Simulation summary

At the PBE level, CaCuBi (P63/mmc) shows a volume of 25.4 Å3/atom.
According to r2SCAN+rVV10, K2CoSe2 (Ibam) has a volume of 28.2 Å3/atom.
At the PBE level, MoAl (P4/nmm) shows a volume of 15.4 Å3/atom.
At the r2SCAN+rVV10 level, Gd₃LuS₆ (Pmma) shows a volume of 22.6 Å3/atom.
At the PBE level, BiVO4 (Pmn21) shows a volume of 17.5 Å3/atom. As measured, BiVO4 (Pbcn) has a volume of 13.51 Å³/atom (diffraction).
According to r2SCAN+rVV10, PdCl₂ (palladium dichloride) (Cm) has a volume of 22.2 Å3/atom. As measured, PdCl2 (Pnnm) has a volume of 23.33 Å³/atom (diffraction).
According to PBE, AcTaO₄ (I4₁/a) has a volume of 15.6 Å3/atom.
At the HSE06 level, Na₂ZrF₆ (sodium hexafluorozirconate(IV)) (Fm-3m) shows a volume of 15.8 Å3/atom. Measurements on Na2ZrF6 (P21/c) find a volume of 13.34 Å³/atom (diffraction).
At the r2SCAN+U level, CoRh₂GeO₆ (R3) shows a volume of 10.2 Å3/atom.
At the r2SCAN+U level, MnB₂O₄ (Pc) shows a volume of 8.8 Å3/atom.
At the HSEsol level, K₁₀Pd₅Cl₂₄ (P4/mmm) shows a volume of 27.7 Å3/atom.
According to r2SCAN, Ag2YBiS4 (Imma) has a volume of 22.1 Å3/atom.
At the r2SCAN+U+rVV10 level, Sr2FeO3Br (I4mm) shows a volume of 17.9 Å3/atom. Experimentally, Sr2FeO3Br (P4/nmm) has a volume of 16.72 Å³/atom (diffraction).
At the r2SCAN+D4 level, BiSCl (P3m1) shows a volume of 28.4 Å3/atom. In the lab, BiSCl (Pnma) shows a volume of 25.33 Å³/atom (diffraction).
According to r2SCAN+U, RbFe(SeO4)2 (P321) has a volume of 16.2 Å3/atom.
According to r2SCAN, MnPtO₄ (Fdd2) has a volume of 10.0 Å3/atom.
At the r2SCANh level, pyrite-type magnesium dioxide shows a volume of 9.3 Å3/atom.
According to r2SCAN+rVV10, Ba2Ga6Se11 (P1) has a volume of 26.5 Å3/atom.
According to r2SCAN, U₃Sb₂N₃ (P4/nmm) has a volume of 19.7 Å3/atom.
According to r2SCAN, BaC2O4F2 (Ccce) has a volume of 13.6 Å3/atom.
According to PBE, ReO₃ (rhenium(VI) oxide) (Pnna) has a volume of 14.1 Å3/atom. In experiments on ReO3 (Pm-3m), the volume is 13.02 Å³/atom (diffraction).
According to PBE, Cs₂LiScCl₆ (R-3m) has a volume of 29.1 Å3/atom. Experiment gives it a volume of 27.66 Å³/atom (diffraction).
According to r2SCAN+rVV10, CsRb₂Bi (Fm-3m) has a volume of 45.0 Å3/atom.
According to r2SCAN, Li₂TcO₃ (C2/m) has a volume of 8.7 Å3/atom.
According to r2SCAN, Li₂Gd₃Mg₁₃Ru₂ (Pmmm) has a volume of 21.9 Å3/atom.
According to r2SCAN+U, Ba₄FeO₅ (Cmcm) has a volume of 19.7 Å3/atom.
At the PBE level, MgAs2O6 (P-31m) shows a volume of 10.4 Å3/atom.
According to r2SCAN, Sc₆Sn₂As (P-62m) has a volume of 22.4 Å3/atom.
At the HSE06 level, LiTlBeF4 (P63) shows a volume of 14.9 Å3/atom.
According to r2SCAN, Na2FeInO4 (P2/m) has a volume of 11.5 Å3/atom.
At the PBE level, Zn4N2ICl (P21) shows a volume of 19.5 Å3/atom.
According to r2SCAN+rVV10, Cs2Co2S2Cl (I4/mmm) has a volume of 23.9 Å3/atom.